First-principles data

## rhombohedral CaIn2SnO6 [R3, no. 146], under 12 GPa
r2SCAN results
computed band gap: 2.80 eV

## CdZn5Te6 [P3m1], on the lattice of MgZn5Te6
HSE06 results
computed band gap: 1.91 eV

## tetragonal HfNi2Si2 [I4/mmm, no. 139]
HSE06 results
computed band gap: 0.00 eV

## HgMg3Te4 [Amm2]
DD-RSH-CAM results
computed band gap: 2.11 eV

## wurtzite beryllium selenide, biaxially strained by +3% in the (11-20) plane
r2SCAN results
computed band gap: 3.55 eV
experimental value: unstrained BeSe (F-43m): band gap 4.2 eV

## tetragonal ordered Cs0.5Rb0.5NaS [P4mm, no. 99]
r2SCAN results
computed band gap: 2.97 eV

## rhombohedral ordered PbS0.25Se0.75 [R-3m, no. 166]
HSE06 results
computed band gap: 0.79 eV

## Cu2HgSiSTe2Se [Cm], +1.2% shear strain between [001] and [010]
HISS results
computed band gap: 1.34 eV

## tetragonal Ta2RhAu [P4/mmm, no. 123]
PBEsol results
computed band gap: 0.00 eV

## spinel magnesium indium selenide
HSE06 results
computed band gap: 1.77 eV

## orthorhombic bismuth indate (BiInO3) [Pna2_1, no. 33], biaxially strained by -1.2% in the (001) plane
r2SCAN results
computed band gap: 3.44 eV

## cubic Li3VSe4 [P-43m, no. 215]
LDA results
computed band gap: 1.39 eV

## B2CSe [I-42d], at 5 GPa
HSE06 results
computed band gap: 1.56 eV

## Cs2OsO2F4 [C2/m], -2.4% uniaxial strain along [001]
r2SCAN results
computed band gap: 1.66 eV

## Cd2SnO4 [Pbam], +2.4% biaxial strain in the (100) plane, other dimensions held
DD-r2SCANH results
computed band gap: 2.59 eV

## tetragonal ordered Cd0.25Hg0.5Zn0.25Te [P-4m2, no. 115], biaxially strained by -2% in the (110) plane
HSE06 results
computed band gap: 0.74 eV

## monoclinic TiGe3Te8 [P2, no. 3]
HSE06 results
computed band gap: 0.00 eV

## orthorhombic LaScO3 [Pnma], -0.8% biaxial strain in the (001) plane
RS-DDH results
computed band gap: 6.29 eV
experimental value: unstrained LaScO3 (Pnma): band gap 6.0 eV (onset of optical conductivity)

## Cu2Al2TeSeS2 [P1]
r2SCAN results
computed band gap: 1.58 eV

## rhombohedral Pb2Zn3S3Se2 [R3m, no. 160], at the lattice parameters of Hg2Zn3S3Se2
HISS+SOC results
computed band gap: 1.21 eV

## NaAlI4 [I-4]
DD-r2SCANH results
computed band gap: 6.27 eV

## Sc2S3 [C2/c]
GW (G0W0 from HSE06) results
computed band gap: 2.64 eV
experimental value: Sc2S3 (Fddd): band gap 2.78 eV

## tetragonal Ti3Pt4 [I4/mmm, no. 139], uniaxially strained by +1.6% along [100]
HSEsol results
computed band gap: 0.00 eV

## cubic ordered Ga0.25Al0.75N [P-43m, no. 215], biaxially strained by +1.5% in the (111) plane
PBEsol+D3 results
computed band gap: 3.19 eV
experimental value: Ga0.25Al0.75N (alloy, P63mc): band gap 5.2 eV (film, doped, 295 K, photoluminescence)